DFT results

Compound  Symmetry  Case  Functional  V/N [Å³/atom]  expt.
CsMg2Cu2As3  Pmmm  -  SevenNet-l3i5 (machine-learned potential)  23.9  -
ordered Al0.5Ga0.5N  P3m1  -2.4% uniaxial strain along [0001]  MACE-MPA-0+D3(BJ) (machine-learned potential)  10.8  -
Ga3In4As4Sb3  R3m  -  PBEsol  28.4  -
RuCuAl2  Imm2  -  PBEsol  13.5  -
MnPd4  P-1  -0.5% uniaxial strain along [010]  PET-OMat-S (machine-learned potential)  15.2  -
BaAg2SnSe4  P2  -  r2SCAN  27.5  BaAg2SnSe4 (I222): volume 27.81 Å³/atom (298 K, diffraction)
Mg3Y4Co2  P2/m  +1.5% uniaxial strain along [100]  PBEsol  23.1  -
ordered Ti0.75Hf0.25C  Cmmm  -3% biaxial strain in the (001) plane  r2SCAN  10.3  -